DFT results

YScPt4Al2 (P-6m2); PBEsol (remark: without LO-TO splitting); highest Γ-point phonon frequency: 317 cm⁻¹
ordered W0.5Mo0.5S0.5Se1.5 (#156); GFN1-xTB (tight binding) (remark: doubtful: it relaxed to a cell whose proportions differ from the given one's by over 8%; without LO-TO splitting); highest Γ-point phonon frequency: 370 cm⁻¹
AuZn5 (#189), under an applied pressure of 5 GPa; HSE06 (remark: without LO-TO splitting); highest Γ-point phonon frequency: 219 cm⁻¹
BaTa2O6 (P4/mmm), on the lattice of SrTa2O6; PBEsol (remark: without LO-TO splitting); highest Γ-point phonon frequency: 936 cm⁻¹
wolframite-type nickel(II) tungstate, (010) biaxial strain, ε = +0.75%; HSE06 (remark: not the ground state; without LO-TO splitting); highest Γ-point phonon frequency: 909 cm⁻¹; vs observed: unstrained NiWO4 (monoclinic wolframite, P2/c): highest zone-centre phonon = 892 cm⁻¹ (single crystal, 300 K, polarized Raman scattering)
BeCdSe2 (#31); PET-MAD-S 1.6 (machine-learned potential) (remark: without LO-TO splitting); highest Γ-point phonon frequency: 511 cm⁻¹
La2Ni4ZnGe3 (P-4m2); r2SCAN (remark: without LO-TO splitting); highest Γ-point phonon frequency: 227 cm⁻¹
RuCuAl (#129); PBEsol (remark: without LO-TO splitting); highest Γ-point phonon frequency: 331 cm⁻¹
Ga3Al3P4As2 (#25); PBEsol (remark: without LO-TO splitting); highest Γ-point phonon frequency: 443 cm⁻¹
CuSnBiTe (#160); LDA (remark: without LO-TO splitting); highest Γ-point phonon frequency: 196 cm⁻¹
BeCdZn2S4 (R3m); PBEsol (remark: without LO-TO splitting); highest Γ-point phonon frequency: 597 cm⁻¹
ordered Cd0.5Zn0.5SnAs2 (#82), under an applied pressure of 4.5 GPa; r2SCAN (remark: without LO-TO splitting); highest Γ-point phonon frequency: 254 cm⁻¹